When RuIn$_2$O$_6$ [P2$_1$2$_1$2$_1$] is calculated with r2SCAN meta-GGA (remark: the magnetic order is undecided), the net moment is 0.22 μB per atom.
We ran HSE06 hybrid DFT on YLaCaPo$_4$ [Cm] and found that its theoretical band gap is 1.32 eV.
We ran r2SCAN meta-GGA on Ti2GeO2 [C2/m] and found that its energy of formation is -2.18 eV per atom.
When NiLi$_2$O$_2$ [Immm] is calculated with r2SCAN+U, the volume is 9.2 Å³ per atom. In the lab, it shows a volume of 9.39 Å³/atom (diffraction).
When YCoMnO5 [P-1] is calculated with r2SCAN+U, the density is 5.27 g/cm³ and the energy above competing phases is 28 meV/atom.
We ran r2SCAN+U on FeNiYCaO$_6$ [Pc] and found that its net moment is 0.50 μB per atom.
When V$_3$BiO$_6$ [Pna2$_1$] is calculated with r2SCAN+U+rVV10, the net moment is 0.00 μB per atom.
We ran r2SCAN meta-GGA on Al$_{14}$Co$_3$Fe$_4$ [P4/mnc] and found that its theoretical band gap is 0.00 eV.
We ran r2SCAN meta-GGA on Mn$_3$VTiZr [R3m] and found that its theoretical band gap is 0.00 eV.
We ran r2SCAN meta-GGA on Gd$_2$O$_3$ [R$\bar{3}$c] and found that its volume is 15.3 Å³ per atom. Experimentally, Gd2O3 (Ia-3) has a volume of 15.70 Å³/atom (diffraction).
When Sn$_3$Ru$_2$ [P$\bar{3}$m1] is calculated with the learned potential PET-MAD, at its own relaxed structure and not DFT's, the volume in a learned potential, at its own relaxed structure is 19.22 Å³ per atom, the formation energy in a learned potential, at its own relaxed structures is -0.036 eV per atom and the energy above rivals in a learned potential, at its own relaxed structures is 115 meV per atom. When Sn3Ru2 (P-4c2) is measured, the volume is 18.88 Å³/atom (diffraction).
When perovskite VRbF$_3$ is calculated with r2SCAN+U, the shear modulus is 41 GPa and the Young's modulus is 104 GPa.